We ran GGA-PBEsol on the Li-Au-Ga compound Li2AuGa (No. 216) and found that its length of lattice vector a is 6.138 angstrom, its crystal density is 8.060 g/cm3 and its average nearest-neighbor distance is 2.658 angstrom. In the lab, Li2AuGa (F-43m) shows a = 6.188 Å.
We ran GGA-PBE on WMoCuAl5 (P4/mmm) and found that its calculated bandgap energy is 0.00 eV.
We ran GGA-PBEsol on WMoN2 (tungsten molybdenum nitride) (No. 187) and found that its volume is 9.9 Å³ per atom.
When CuAu-ordered GaAlAs2 (P-4m2) (-1.2% uniaxial strain along [001]) is calculated with GFN1-xTB (tight binding), the E(ε) − E(0) is 0.527 meV per atom and the longitudinal stress in uniaxial tension (+) or compression (−) is -0.609 GPa.
When scheelite-type PbMoO4 is calculated with PET-OMAD-S (machine-learned potential), the volume is 14.7 Å³ per atom. When PbMoO4 (I41/a) is measured, the volume is 14.90 Å³/atom (diffraction).
When Na3Y2LuS6 (C2/m) is calculated with GGA-PBEsol, the K_0 is 50 GPa.
We ran HSE on BeZnS2 (beryllium zinc sulfide) (No. 115) (-2.4% uniaxial strain along [001]) and found that its calculated min. direct gap is 4.094 eV.
When TaNbC2 (tantalum niobium carbide) (No. 166) is calculated with PET-OMAD-S (machine-learned potential), the isotropic shear modulus μ (Hill approximation) is 143.6 GPa, the Hill-averaged Young's modulus is 369.7 GPa, the single-crystal elastic constant C11 is 474.1 GPa, the single-crystal elastic constant C12 is 178.0 GPa, the single-crystal elastic constant C13 is 220.2 GPa and the single-crystal elastic constant C33 is 423.7 GPa.
When KScO2 (potassium scandium oxide) (No. 166) is calculated with HSEsol, the calculated bandgap energy is 5.29 eV.
When MgCdSe2 (magnesium cadmium selenide) (No. 115) is calculated with DFT-LDA, the calculated bandgap energy is 1.41 eV.
We ran r²SCAN on hcp Sc (P63/mmc) (-3% uniaxial strain along [0001]) and found that its N(E) within ~0.2 eV of E_F is 1.811 states/eV per atom, its average v_F is 2.553 10⁵ m/s, its direction-averaged Drude plasma frequency is 3.961 eV, its basal-plane Drude plasma energy ħω_p is 3.283 eV, its free-carrier plasma energy in the c direction is 5.051 eV and its direction-averaged ρλ is 8.999 10⁻¹⁶ Ω m².
We ran HSE on zinc-blende ZnS (No. 216) and found that its calculated bandgap energy is 3.47 eV. Measurements on it find a band gap of 3.7 eV (zinc blende).
When Al2AsSb (P-4m2) (-0.75% biaxial strain in the (001) plane) is calculated with GGA-PBEsol, the length of lattice vector a is 4.153 angstrom, the lattice parameter c is 5.962 angstrom, the crystal density is 4.048 g/cm3, the average nearest-neighbor distance is 2.525 angstrom, the shortest As–neighbor distance in the first coordination shell is 2.493 angstrom and the distance from As to its farthest first-shell neighbor is 2.493 angstrom.
We ran r²SCAN on AlB2-type ZrB2 (No. 191) and found that its lowest zone-centre optic mode frequency (negative when imaginary) is 454.4 cm^-1, its phonon-limited basal-plane resistivity at 300 K is 4.856 μΩ cm, its phonon-limited resistivity along the c axis at 300 K is 5.931 μΩ cm, its electron-phonon coupling strength λ is 0.127 and its electron mean free path at 300 K is 47.66 nm. In the lab, it shows a resistivity of 10 μΩ cm (AlB2-type hexagonal, ceramic, 300 K, four-probe ac resistivity) and a resistivity of 9.2 μΩ cm (298 K).
We ran GGA-PBE on HfNbC2 (hafnium niobium carbide) (No. 123) and found that its volume is 11.7 Å³ per atom.
When Li2MgZnAs2 (lithium magnesium zinc arsenide) (No. 115) is calculated with PET-OMAD-S (machine-learned potential), the K_0 is 53 GPa.
When cubic BP is calculated with PET-MAD-S 1.6 (machine-learned potential), the volume is 11.7 Å³ per atom. In the lab, it shows a volume of 11.68 Å³/atom (diffraction).
When A15 Mo3Al (at 3 GPa) is calculated with r²SCAN, the N(E) within ~0.2 eV of E_F is 0.419 states/eV per atom.
We ran GGA-PBE on 2H-Ag (+3% uniaxial strain along [1-100], other dimensions held) and found that its calculated bandgap energy is 0.00 eV. In experiments on unstrained Ag (phase not stated), the band gap is 0 eV (a metal, no gap).
When rock-salt ScS (Fm-3m) (+0.75% uniaxial strain along [110]) is calculated with PET-MAD-S 1.6 (machine-learned potential), the volume is 17.8 Å³ per atom. When unstrained ScS (Fm-3m) is measured, the volume is 17.23 Å³/atom (diffraction).
When SnSiGe2 (No. 115) is calculated with HSE, the calculated min. direct gap is 0.704 eV.
We ran r²SCAN on ZrNbSi2 (zirconium niobium silicide) (No. 166) and found that its Debye temperature from elastic constants is 416.4 K.
When the Nb-Al compound NbAl (No. 164) is calculated with GGA-PBEsol, the crystal density is 5.864 g/cm3, the average nearest-neighbor distance is 2.817 angstrom, the length of lattice vector a is 2.896 angstrom, the lattice parameter c is 9.349 angstrom and the mean distance between the niobium site and the 12 closest atoms is 2.914 angstrom.
When B3 BeS (at 9 GPa) is calculated with WC, the CBM effective mass is 0.34 m0.
We ran GW (G0W0 from PBE) on β-cristobalite SiO2 (No. 122) and found that its calculated min. direct gap is 9.030 eV. In experiments on SiO2 (P42/mnm), the optical gap is 8.75 eV (single crystal, 290 K, optical absorption threshold).
We ran r²SCAN on HfTaC2 (hafnium tantalum carbide) (No. 123) and found that its K_0 is 291 GPa.
We ran LAK on zinc-blende BeTe and found that its calculated bandgap energy is 2.62 eV. When it is measured, the band gap is 2.8 eV (indirect).
We ran r²SCAN on CaSiF6 (No. 225) and found that its CBM effective mass is 0.63 m0.
We ran GGA-PBE on HfRh3 (Pm-3m) (-3.6% biaxial strain in the (001) plane) and found that its N(E) within ~0.2 eV of E_F is 0.858 states/eV per atom and its average v_F is 4.511 10⁵ m/s.
When rock-salt TaC (No. 225) (at 10 GPa) is calculated with GGA-PBE (remark: without LO-TO splitting), the top zone-centre optical mode is 577 cm^-1.
When B1 RbBr is calculated with rSCAN, the calculated bandgap energy is 4.83 eV. When it is measured, the band gap is 7.4 eV (rocksalt).
We ran GGA-PBEsol on CuAu-ordered Ga2PAs (No. 115) (+0.75% biaxial strain in the (001) plane) and found that its calculated min. direct gap is 0.956 eV. In experiments on GaP0.5As0.5 (alloy, F-43m), the smallest direct gap is 2.04 eV (polycrystal, 1e+17 carriers per cm³, 300 K, electroreflectance).